Computed values

TiBiFe₂O₆ in R3, +2.4% uniaxial deformation along [1-100] | PBEsol (remark: not the ground state) | density of states N(E) averaged over approximately E_F ± 0.2 eV: 0.573 states/eV per atom | spin polarization near E_F: -99.31 % | maximum site-projected spin moment: 3.484 μ_B | strain energy per atom: 2.940 meV atom⁻¹ | applied uniaxial stress (σ > 0 for tension): 3.454 GPa
α-Zr in P63/mmc | PET-OMat-S (machine-learned potential) | volume: 23.4 Å3/atom; vs measured: volume = 23.28 Å³/atom (diffraction)